{"formula": "strontium magnesium tungstate (Sr2MgWO6)", "sg": "P21/c, monoclinic", "xc": "G0W0 with spin-orbit coupling", "calculated band gap [eV]": 5.08, "expt.": "Sr2MgWO6 (I4/m): optical gap 3.6 eV (at room temperature, from the onset of optical absorption)"}
{"formula": "Ag4P2S7", "sg": "C2/c, monoclinic", "xc": "r2SCAN+rVV10", "formation energy [eV/atom]": -0.25}
{"formula": "CaPb3Te4", "sg": "Pm-3m, cubic", "case": "temperature: 300, doping: 20", "xc": "scattering in proportion to the density of states in r2SCAN with spin-orbit coupling", "Seebeck coefficient with 10²⁰ electrons per cm³ at 300 K, with scattering in proportion to the density of states [μV/K]": 6, "Seebeck coefficient with 10²⁰ holes per cm³ at 300 K, with scattering in proportion to the density of states [μV/K]": -26}
{"formula": "SmTaN2", "sg": "Pnma, orthorhombic", "case": "neutral N vacancy defect", "xc": "r²SCAN", "remark": "4f moments left out", "change of the net moment by a vacancy [μB]": 0.00}
{"formula": "Hg7In5", "sg": "C2/m", "xc": "r²SCAN", "formation energy [eV/atom]": -0.01}
{"formula": "Y12Si5S28", "sg": "P3, trigonal", "case": "neutral S vacancy defect, S-rich", "xc": "r²SCAN", "formation energy [eV]": 2.63}
{"formula": "Ba2InGaO5", "sg": "Imma", "case": "(141) surface", "xc": "r²SCAN", "remark": "may be polar", "surface energy [J/m2]": 1.13}
{"formula": "CaSi2O5", "sg": "P-1", "xc": "GW (G0W0@r2SCAN)", "calculated band gap [eV]": 8.32}
{"formula": "ordered Hg0.5Cd0.5Te", "sg": "R3m, rhombohedral", "case": "Ca at an interstitial site", "xc": "r2SCAN+rVV10", "change of the cell's net moment with one Ca atom added [μB]": 0.00}
{"formula": "wurtzite-stannite Cu2MnSiSe4", "xc": "HSE06", "calculated band gap [eV]": 2.14}
{"formula": "Be2GeSiN4", "sg": "I-4", "case": "Rh on Ge's site", "xc": "r2SCAN, against HSE06's band edges", "defect's donor level, below the conduction-band bottom [eV]": 2.45, "defect's acceptor level, above the valence-band top [eV]": 3.10, "defect's deepest level, from the nearer band edge [eV]": 2.27}
{"formula": "WRu3Si2", "sg": "P21/m, monoclinic", "xc": "r²SCAN", "bulk modulus [GPa]": 274}
{"formula": "Ag2HgSiSe4", "sg": "I-42m", "case": "(101) surface", "xc": "r2SCAN+rVV10", "remark": "perhaps lowered by a distortion", "surface energy [J/m2]": 0.38}
{"formula": "spinel CuInSnS4", "sg": "Imma, orthorhombic", "xc": "r2SCAN+rVV10", "elongation of the equilibrium shape": 1.07, "flatness of the equilibrium shape": 1.009, "share of the equilibrium shape on its main form of face [%]": 33, "mean surface energy of the equilibrium shape [J/m²]": 0.65, "formation energy of a 5 nm particle [eV per atom]": -0.509, "sphericity of the equilibrium shape": 0.96}
{"formula": "RbNa3Li12Ge4O16", "sg": "I4/m, tetragonal", "xc": "DD-r2SCANH with spin-orbit coupling", "excess of the least direct gap over the band gap by DD-r2SCANH [eV]": 0.07}
{"formula": "CoPd8", "sg": "I4/mmm", "xc": "r²SCAN", "density [g/cm³]": 11.48, "energy above competing phases [meV/atom]": -12, "cohesive energy [eV/atom]": 4.19, "states at Fermi level [per eV per atom]": 0.97}